DFT results

formula	space group	system	functional	result	experiment
InBiSe2	R-3m	(10-10) surface, 6.1 Å film	DFT (r2SCAN)	computed minimum direct band gap 1.029 eV	-
CaGa2SiN4	I-42m	-	GW (G₀W₀@r²SCAN)	computed minimum direct band gap 3.628 eV	-
Na3Bi	P-3c1	(10-10) surface, 13.5 Å film	DFT (r2SCAN)	computed minimum direct band gap 0.220 eV	Na3Bi (bilayer (two triple layers), (001) oriented, P63/mmc): band gap 0.41 eV (few layers, film, 2 layers, 5 K, scanning tunnelling spectroscopy)
Mg2SSe	I-42d	(110) surface, 6.1 Å film	HISS	computed minimum direct band gap 4.210 eV	-
YSO	Cmce	-	hybrid DFT (HSE06)	computed minimum direct band gap 3.094 eV	-
AgBi2Se3Cl (010) surface	P21/m	4.1 Å thick	DFT (r2SCAN)	computed minimum direct band gap 1.752 eV	-
AuGaSe2	P42/m	-	hybrid DFT (HSE06)	computed minimum direct band gap 3.797 eV	-
ordered Cd0.5Hg0.5Te (110) surface	I-42d	9.2 Å thick	EV93	computed minimum direct band gap 1.225 eV	-
CdInSbS (11-20) surface	R3m	6.6 Å thick	HSEsol	computed minimum direct band gap 1.748 eV	-
SrCaHgP2 (100) surface	Cmc21	8.5 Å thick	hybrid DFT (HSE06)	computed minimum direct band gap 1.274 eV	-
Cs2PdHgCl6 (100) surface	I4/mmm	7.4 Å thick	HSE03	computed minimum direct band gap 3.088 eV	-
rock-salt ZnO (110) surface	Fm-3m	4.5 Å thick	HSE03	computed minimum direct band gap 0.312 eV	bulk ZnO (P63mc): band gap 3.2 eV (300 K)
Hf2ZrS3Se3	P31m	-	HSE06+D3	computed minimum direct band gap 2.284 eV; directionally averaged hole effective mass (harmonic mean) 0.315 m_e	-
RbHgF2Br	P21/m	(010) surface, 9.7 Å film	DFT (r2SCAN)	computed minimum direct band gap 2.947 eV	-
MgCuP	F-43m	(110) surface, 10.2 Å film	hybrid DFT (HSE06)	computed minimum direct band gap 1.100 eV	-
Ta2W3S8Se2	Cm	isolated sheet, layer number N = 1	r²SCAN+D3(BJ)	computed minimum direct band gap 0.412 eV	-